First-principles data

CHfN3Zr3 in P4/mmm, No. 123 by HSE06 -> second-order elastic constant C33 567.5 GPa, second-order elastic constant C44 172.2 GPa, Poisson's ratio ν_H in the Hill approximation 0.214, v_L (polycrystal) 7.741 km s⁻¹, transverse acoustic velocity v_T in polycrystalline form 4.669 km s⁻¹, Debye temperature from elastic constants 670.7 K
AgAuCu4Y6 in I4/mmm, No. 139 by r²SCAN -> second-order elastic constant C33 121.3 GPa, second-order elastic constant C44 34.34 GPa, Poisson's ratio ν_H in the Hill approximation 0.313, v_L (polycrystal) 4.170 km s⁻¹, transverse acoustic velocity v_T in polycrystalline form 2.174 km s⁻¹, Debye temperature from elastic constants 259.8 K
Cr8Hf2TaTi in P-4m2, No. 115 by r²SCAN -> second-order elastic constant C33 312.9 GPa, second-order elastic constant C44 93.29 GPa, Poisson's ratio ν_H in the Hill approximation 0.330, v_L (polycrystal) 5.776 km s⁻¹, transverse acoustic velocity v_T in polycrystalline form 2.911 km s⁻¹, Debye temperature from elastic constants 402.9 K
Ba4BiO6 in R-3c, No. 167 by PBEsol -> second-order elastic constant C33 173.0 GPa, second-order elastic constant C44 34.58 GPa, Poisson's ratio ν_H in the Hill approximation 0.311, v_L (polycrystal) 4.192 km s⁻¹, transverse acoustic velocity v_T in polycrystalline form 2.195 km s⁻¹, Debye temperature from elastic constants 276.0 K
Ni3PtV2 in P4/mmm, No. 123 by PBEsol -> second-order elastic constant C33 328.9 GPa, second-order elastic constant C44 125.8 GPa, Poisson's ratio ν_H in the Hill approximation 0.336, v_L (polycrystal) 5.718 km s⁻¹, transverse acoustic velocity v_T in polycrystalline form 2.841 km s⁻¹, Debye temperature from elastic constants 414.7 K
Ba2AuO2I in R-3m by PBEsol -> second-order elastic constant C33 64.67 GPa, second-order elastic constant C44 12.11 GPa, Poisson's ratio ν_H in the Hill approximation 0.356, v_L (polycrystal) 3.122 km s⁻¹, transverse acoustic velocity v_T in polycrystalline form 1.477 km s⁻¹, Debye temperature from elastic constants 163.4 K
CaCoGe in P4/nmm, No. 129, under an applied pressure of 6 GPa by HISS -> second-order elastic constant C33 138.6 GPa, second-order elastic constant C44 46.13 GPa, Poisson's ratio ν_H in the Hill approximation 0.241, v_L (polycrystal) 5.796 km s⁻¹, transverse acoustic velocity v_T in polycrystalline form 3.384 km s⁻¹, Debye temperature from elastic constants 432.2 K
AlCu6Ni in P4/mmm, No. 123 by r²SCAN -> second-order elastic constant C33 205.8 GPa, second-order elastic constant C44 100.1 GPa, Poisson's ratio ν_H in the Hill approximation 0.332, v_L (polycrystal) 5.440 km s⁻¹, transverse acoustic velocity v_T in polycrystalline form 2.725 km s⁻¹, Debye temperature from elastic constants 402.4 K
Al2Ni4ScZr in P-6m2, No. 187 by HSE06 -> second-order elastic constant C33 197.8 GPa, second-order elastic constant C44 39.93 GPa, Poisson's ratio ν_H in the Hill approximation 0.352, v_L (polycrystal) 5.753 km s⁻¹, transverse acoustic velocity v_T in polycrystalline form 2.748 km s⁻¹, Debye temperature from elastic constants 378.1 K
CoGe2Zr in P4/nmm, No. 129 by PBEsol -> second-order elastic constant C33 189.7 GPa, second-order elastic constant C44 105.2 GPa, Poisson's ratio ν_H in the Hill approximation 0.244, v_L (polycrystal) 5.708 km s⁻¹, transverse acoustic velocity v_T in polycrystalline form 3.320 km s⁻¹, Debye temperature from elastic constants 438.7 K
AgBaFTe in P4/nmm, No. 129, at the lattice parameters of EuAgTeF by r²SCAN -> second-order elastic constant C33 79.97 GPa, second-order elastic constant C44 37.50 GPa, Poisson's ratio ν_H in the Hill approximation 0.343, v_L (polycrystal) 4.031 km s⁻¹, transverse acoustic velocity v_T in polycrystalline form 1.972 km s⁻¹, Debye temperature from elastic constants 234.7 K
Ca4SbS2Cl in I4/mmm by HSE06 -> second-order elastic constant C33 86.88 GPa, second-order elastic constant C44 24.94 GPa, Poisson's ratio ν_H in the Hill approximation 0.225, v_L (polycrystal) 5.334 km s⁻¹, transverse acoustic velocity v_T in polycrystalline form 3.177 km s⁻¹, Debye temperature from elastic constants 352.4 K
Cl6HgNa2Sn in R3, No. 146 by PBEsol -> second-order elastic constant C33 36.54 GPa, second-order elastic constant C44 9.21 GPa, Poisson's ratio ν_H in the Hill approximation 0.376, v_L (polycrystal) 3.247 km s⁻¹, transverse acoustic velocity v_T in polycrystalline form 1.449 km s⁻¹, Debye temperature from elastic constants 163.8 K
B6LaNi12 in R-3m, No. 166 by r²SCAN -> second-order elastic constant C33 333.5 GPa, second-order elastic constant C44 109.3 GPa, Poisson's ratio ν_H in the Hill approximation 0.280, v_L (polycrystal) 6.592 km s⁻¹, transverse acoustic velocity v_T in polycrystalline form 3.645 km s⁻¹, Debye temperature from elastic constants 559.1 K
LiS in P63/mmc by PBEsol+D3(BJ) -> second-order elastic constant C33 125.5 GPa, second-order elastic constant C44 19.97 GPa, Poisson's ratio ν_H in the Hill approximation 0.270, v_L (polycrystal) 6.067 km s⁻¹, transverse acoustic velocity v_T in polycrystalline form 3.407 km s⁻¹, Debye temperature from elastic constants 456.2 K
KYO2 in P63/mmc, at 10 GPa by PBEsol -> second-order elastic constant C33 201.3 GPa, second-order elastic constant C44 52.43 GPa, Poisson's ratio ν_H in the Hill approximation 0.285, v_L (polycrystal) 6.880 km s⁻¹, transverse acoustic velocity v_T in polycrystalline form 3.774 km s⁻¹, Debye temperature from elastic constants 515.7 K
Al5Ni2Pt in I4/mmm, No. 139 by r²SCAN -> second-order elastic constant C33 197.0 GPa, second-order elastic constant C44 81.08 GPa, Poisson's ratio ν_H in the Hill approximation 0.310, v_L (polycrystal) 6.014 km s⁻¹, transverse acoustic velocity v_T in polycrystalline form 3.158 km s⁻¹, Debye temperature from elastic constants 444.2 K
CoCu2GaSc4 in R-3m, No. 166 by PBEsol -> second-order elastic constant C33 190.6 GPa, second-order elastic constant C44 45.05 GPa, Poisson's ratio ν_H in the Hill approximation 0.306, v_L (polycrystal) 5.449 km s⁻¹, transverse acoustic velocity v_T in polycrystalline form 2.882 km s⁻¹, Debye temperature from elastic constants 377.4 K
Ag3RhSr4 in R-3m, No. 166, at the lattice parameters of Ca4RhAg3 by r²SCAN -> second-order elastic constant C33 116.3 GPa, second-order elastic constant C44 21.41 GPa, Poisson's ratio ν_H in the Hill approximation 0.350, v_L (polycrystal) 3.901 km s⁻¹, transverse acoustic velocity v_T in polycrystalline form 1.873 km s⁻¹, Debye temperature from elastic constants 218.7 K
O6Sb2Zn in P-31m, No. 162 by N12 -> second-order elastic constant C33 157.3 GPa, second-order elastic constant C44 39.96 GPa, Poisson's ratio ν_H in the Hill approximation 0.320, v_L (polycrystal) 5.699 km s⁻¹, transverse acoustic velocity v_T in polycrystalline form 2.935 km s⁻¹, Debye temperature from elastic constants 433.4 K; vs expt.: O6Sb2Zn (tetragonal trirutile, P42/mnm): Debye temperature = 539 K (ceramic, calorimetric, heat capacity)
PtAu8 in I4/mmm by PBEsol -> second-order elastic constant C33 208.7 GPa, second-order elastic constant C44 42.22 GPa, Poisson's ratio ν_H in the Hill approximation 0.426, v_L (polycrystal) 3.390 km s⁻¹, transverse acoustic velocity v_T in polycrystalline form 1.215 km s⁻¹, Debye temperature from elastic constants 160.6 K
ordered Al0.5Ga0.5N in P3m1, No. 156 by r²SCAN -> second-order elastic constant C33 402.9 GPa, second-order elastic constant C44 107.2 GPa, Poisson's ratio ν_H in the Hill approximation 0.251, theoretical Vickers hardness (H_v, empirical model) 18.50 GPa, v_L (polycrystal) 8.807 km s⁻¹, transverse acoustic velocity v_T in polycrystalline form 5.082 km s⁻¹
Mo2Se8SnW in P3m1, No. 156 by r2SCAN+D3(BJ) -> second-order elastic constant C33 45.64 GPa, second-order elastic constant C44 10.16 GPa, Poisson's ratio ν_H in the Hill approximation 0.258
Hf2NZr in P4/nmm, No. 129 by HSE06 -> second-order elastic constant C33 204.9 GPa, second-order elastic constant C44 111.2 GPa, Poisson's ratio ν_H in the Hill approximation 0.237, v_L (polycrystal) 5.061 km s⁻¹, transverse acoustic velocity v_T in polycrystalline form 2.970 km s⁻¹, Debye temperature from elastic constants 377.8 K
AlAsInP in P3m1, No. 156, at the lattice parameters of InAlPSb by r²SCAN -> second-order elastic constant C33 101.7 GPa, second-order elastic constant C44 29.75 GPa, Poisson's ratio ν_H in the Hill approximation 0.167, v_L (polycrystal) 4.785 km s⁻¹, transverse acoustic velocity v_T in polycrystalline form 3.025 km s⁻¹, Debye temperature from elastic constants 329.2 K
AlLa2Rh3 in R-3m, No. 166 by r²SCAN -> second-order elastic constant C33 231.2 GPa, second-order elastic constant C44 23.15 GPa, Poisson's ratio ν_H in the Hill approximation 0.339, v_L (polycrystal) 4.413 km s⁻¹, transverse acoustic velocity v_T in polycrystalline form 2.177 km s⁻¹, Debye temperature from elastic constants 271.9 K
GaH5K2 in P4/mmm, No. 123 by LDA -> second-order elastic constant C33 76.85 GPa, second-order elastic constant C44 21.19 GPa, Poisson's ratio ν_H in the Hill approximation 0.211, v_L (polycrystal) 4.668 km s⁻¹, transverse acoustic velocity v_T in polycrystalline form 2.824 km s⁻¹, Debye temperature from elastic constants 385.6 K
La3Te4 in R-3m, No. 166 by rVV10 -> second-order elastic constant C33 40.55 GPa, second-order elastic constant C44 9.61 GPa, Poisson's ratio ν_H in the Hill approximation 0.322
AlAsS4 in I-4, No. 82 by HISS+SOC -> second-order elastic constant C33 41.60 GPa, second-order elastic constant C44 25.14 GPa, Poisson's ratio ν_H in the Hill approximation 0.225, v_L (polycrystal) 4.044 km s⁻¹, transverse acoustic velocity v_T in polycrystalline form 2.410 km s⁻¹, Debye temperature from elastic constants 275.0 K
Co2IrAl4 in R-3m by r²SCAN -> second-order elastic constant C33 310.1 GPa, second-order elastic constant C44 83.28 GPa, Poisson's ratio ν_H in the Hill approximation 0.256, v_L (polycrystal) 6.363 km s⁻¹, transverse acoustic velocity v_T in polycrystalline form 3.646 km s⁻¹, Debye temperature from elastic constants 508.1 K
Ba2BrP in R-3m, No. 166 by PBEsol+D3(BJ) -> second-order elastic constant C33 50.06 GPa, second-order elastic constant C44 28.15 GPa, Poisson's ratio ν_H in the Hill approximation 0.278, v_L (polycrystal) 3.735 km s⁻¹, transverse acoustic velocity v_T in polycrystalline form 2.072 km s⁻¹, Debye temperature from elastic constants 212.0 K
Pd2Pt7 in P-62m, No. 189 by PBEsol -> second-order elastic constant C33 473.0 GPa, second-order elastic constant C44 20.14 GPa, Poisson's ratio ν_H in the Hill approximation 0.433, v_L (polycrystal) 4.019 km s⁻¹, transverse acoustic velocity v_T in polycrystalline form 1.383 km s⁻¹, Debye temperature from elastic constants 189.6 K